formula	space group	case	method	calculated band-gap energy [eV]	experiment
orthorhombic AgInS₂ (010)	-	film 4.1 angstroms in thickness	HSE06@PBE	3.02	bulk AgInS2 (Pna21): band gap 1.98 eV (300 K, polarized electroreflectance)
TiAs (112̄0)	P6₃/mmc	film 5.4 angstroms in thickness	r²SCAN	0.00	-
cubic perovskite BaZrO₃	-	-	HSE	4.76	band gap 5.33 eV (cubic perovskite)
Mg2Zn	P-62m	(10-10) surface, 18.5 Å film	WC	0.00	-
ordered Sn₀.₂₅Ge₀.₇₅	P3m1	-	PW91	0.00	-
Al5P4As	I-4	-	SCAN	1.87	-
ordered InSe₀.₅S₀.₅	P3̄m1	2D form, thickness of 2 layers	HSE06@PBE	1.84	-
Ba₂PCl (112̄0)	R3̄m	film 4.6 angstroms in thickness	HSE06@PBE	1.92	-
BeO	P42/mnm	-	GLLB-SC	10.89	BeO (wurtzite, P63mc): band gap 10.5 eV (approximate value)
HfGeTe₄ (110)	Cmc2₁	film 7.7 angstroms in thickness	vdW-DF-cx	0.45	bulk HfGeTe4 (Cmc21): optical gap 0.6 eV (assuming an indirect gap, at room temperature, from a Tauc plot of absorption)
tetragonal CrB (110)	-	film 5.1 angstroms in thickness	LDA	0.00	bulk CrB (orthorhombic, Bf type, Cmcm): band gap 0 eV (metallic, no gap)
In₂GaP₃ (112̄0)	P3m1	film 4.1 angstroms in thickness	HSE06@PBE	2.48	-